CaRuCuGa (space group R3m) by r2SCAN => V/N 19.6 Å³/atom
Co2InSe2 (space group I4/mmm) by r2SCAN => V/N 20.4 Å³/atom
Cr2AsP3 (space group P21) by r2SCAN => maximum local magnetic moment 2.27 μB, volume magnetization μ0M 0.00 T, energy gain of the FM state over the most stable alternative spin configuration -146 meV per magnetic atom
K4Cu3MnF12 (space group P42/mmc) by r2SCAN (remark: the magnetic order is undecided) => total magnetic moment per atom 0.15 μ_B/atom
BaTi2SnO6 (space group P4mm) by r2SCAN => V/N 13.3 Å³/atom
LiMn6In2Sn4 (space group Amm2) by r2SCAN => formation energy from the elements -0.09 eV atom⁻¹
Na4CuFe3O8 (space group R-3m) by r²SCAN+U => formation energy from the elements -1.64 eV atom⁻¹
Mg4H(BH4)7 (space group C2) by r2SCAN => formation energy from the elements -0.25 eV atom⁻¹
lead fluoride sulfate (Pb2(SO4)F2) (space group C2/c) by r²SCAN+rVV10 => total magnetic moment per atom 0.00 μ_B/atom
NaH2BS3O12 (space group P1) by r²SCAN+rVV10 => calculated VBM–CBM gap 6.97 eV
TiTaB4 (space group Pmma) by r2SCAN => formation energy from the elements -0.93 eV atom⁻¹
BaRh3PbP2 (space group R-3m) by r2SCAN => crystallographic density Dx 7.47 g cm⁻³, energy relative to the most stable decomposition products 403 meV atom⁻¹, cohesive energy 4.48 eV atom⁻¹, N(EF) 0.79 per eV per atom
Li2TaSbO6 (space group R-3) by r²SCANh => formation energy from the elements -2.39 eV atom⁻¹
Tl2AcInTe4 (space group I-42m) by r²SCAN+rVV10 => modulus of rigidity (G) 9 GPa, Young modulus 25 GPa
ScCuSi2 (space group P4/nmm) by r2SCAN => crystallographic density Dx 4.41 g cm⁻³, energy relative to the most stable decomposition products 159 meV atom⁻¹, cohesive energy 4.71 eV atom⁻¹, N(EF) 0.42 per eV per atom
CuMn4Cr3F20 (space group P-1) by r²SCAN+U (remark: the magnetic order is undecided) => maximum local magnetic moment 4.10 μB, volume magnetization μ0M 0.88 T, energy gain of the FM state over the most stable alternative spin configuration 2 meV per magnetic atom
Fe4O(BO3)3 (space group P1) by r²SCAN+U => maximum local magnetic moment 4.03 μB, volume magnetization μ0M 0.06 T, energy gain of the FM state over the most stable alternative spin configuration -131.1 meV per magnetic atom
CdSnAs2 (space group Pmc21) by PBE => total magnetic moment per atom 0.00 μ_B/atom
RbK5O3 (space group P4/nmm) by HSE06 => calculated VBM–CBM gap 3.12 eV
hexagonal antiperovskite Ba3SbN by HSE06 => total magnetic moment per atom 0.00 μ_B/atom
grumiplucite (Bi2HgS4) by DD-r²SCANH with spin-orbit coupling => calculated VBM–CBM gap 1.43 eV; vs measured: band gap 1.41 eV (powder, diffuse reflectance)
LiErS2 (space group R-3m) by r2SCAN => crystallographic density Dx 4.97 g cm⁻³, energy relative to the most stable decomposition products -66 meV atom⁻¹
Tl2Hg3Ge2Te8 (space group C2) by r²SCAN+rVV10 => bulk modulus B 18 GPa
Na2CrO3 (space group Fddd) by r²SCAN+U+rVV10 => calculated VBM–CBM gap 0.97 eV
ZrCrP (space group Pnma) by PBE => formation energy from the elements -0.95 eV atom⁻¹
MgMnAu2 (space group Fm-3m) by r2SCAN => formation energy from the elements -0.46 eV atom⁻¹
double perovskite Ba2LuBiO6 by DD-RSH-CAM with spin-orbit coupling => calculated DD-RSH-CAM minimum direct gap minus fundamental gap 0.12 eV
Ba2Mn3As4 (space group Imm2) by r2SCAN => maximum local magnetic moment 3.95 μB, volume magnetization μ0M 0.00 T, energy gain of the FM state over the most stable alternative spin configuration -445 meV per magnetic atom
defect chalcopyrite ZnGa2S4 (space group I-4) by DD-r²SCANH with spin-orbit coupling => difference between the lowest direct and fundamental band gaps (E_dir − Eg) in DD-r2SCANH 0.00 eV
EuW2Si2N (space group P4/mmm) by r2SCAN => calculated VBM–CBM gap 0.00 eV
BaSrSn (space group Pnma) by PBE => total magnetic moment per atom 0.00 μ_B/atom
RhPS (space group P213) by HSE06 => calculated VBM–CBM gap 2.25 eV